We ran PBEsol on the Mo-Ru compound MoRu [P-6m2] (biaxial ε∥ = -0.8%, (0001) plane) and found that its a-axis length is 2.718 Å, its c is 4.423 Å, its D_calc is 11.56 g/cm^3, its mean nearest-neighbour distance is 2.712 Å, its min. Mo–1NN distance is 2.712 Å and its longest Mo–X distance (X = first-shell neighbor) is 2.718 Å.
When Li3PS4 [I-42m] (+1.5% biaxial strain in the (110) plane) is calculated with PBE, the a-axis length is 5.588 Å, the c is 10.34 Å, the D_calc is 1.852 g/cm^3, the mean nearest-neighbour distance is 2.218 Å, the min. Li–1NN distance is 2.428 Å and the longest Li–X distance (X = first-shell neighbor) is 2.595 Å.
We ran PBEsol on orthorhombic NbPO5 [Pnma] (+2% uniaxial strain along [100]) and found that its a-axis length is 11.56 Å, its unit-cell edge length b is 5.351 Å, its c is 6.662 Å, its D_calc is 3.285 g/cm^3, its mean nearest-neighbour distance is 1.638 Å and its min. P–1NN distance is 1.530 Å. In experiments on NbPO5 (Pnma), a = 11.304, b = 5.316, c = 6.64 Å (diffraction, on the paper's own axes).
We ran PBE on a nanosheet of Ta3S5Te and found that its a-axis length is 3.375 Å, its unit-cell edge length b is 18.23 Å, its mean nearest-neighbour distance is 2.478 Å, its thickness d from the bottommost to the topmost atom is 3.504 Å, its min. Ta–1NN distance is 2.378 Å and its longest Ta–X distance (X = first-shell neighbor) is 2.574 Å.
We ran PBE+U on K2Ge2Cr2O7 [P1] and found that its a-axis length is 5.646 Å, its unit-cell edge length b is 5.716 Å and its c is 8.546 Å.
When ordered Al2Se1.5Te1.5 [P2/m] (biaxial ε∥ = -1%, (001) plane) is calculated with PBE+D3(BJ), the a-axis length is 6.564 Å, the unit-cell edge length b is 3.727 Å, the c is 9.699 Å, the D_calc is 5.094 g/cm^3, the mean nearest-neighbour distance is 2.561 Å and the min. Se–1NN distance is 2.439 Å.
When ScGe [Cmcm] is calculated with PBE, the a-axis length is 4.022 Å, the unit-cell edge length b is 10.13 Å, the c is 3.787 Å, the D_calc is 5.062 g/cm^3 and the mean nearest-neighbour distance is 2.702 Å. In experiments on it, a = 4.007, b = 10.06, c = 3.762 Å (powder, diffraction, on the paper's own axes).
We ran PBE on K4ZnP2 (potassium zinc phosphide) [R-3m] (biaxial ε∥ = +0.5%, (0001) plane) and found that its a-axis length is 5.685 Å, its c is 26.22 Å, its D_calc is 1.926 g/cm^3, its mean nearest-neighbour distance is 2.848 Å, its min. Zn–1NN distance is 2.224 Å and its longest Zn–X distance (X = first-shell neighbor) is 2.224 Å. Experiment gives unstrained K4ZnP2 (R-3m) a = 5.664 Å (single crystal, single-crystal X-ray diffraction).